First-principles data

* lanthanum ditelluride in Pa-3: SevenNet-0 (machine-learned potential) (remark: doubtful: it includes the strain energy of another functional's geometry) formation energy -1.24 eV per atom
* rhombohedral yttrium oxyfluoride in R-3m, starting from the C2/m structure: DFT (r2SCAN) volume 13.1 Å³ per atom; vs expt.: volume = 13.10 Å³/atom (diffraction)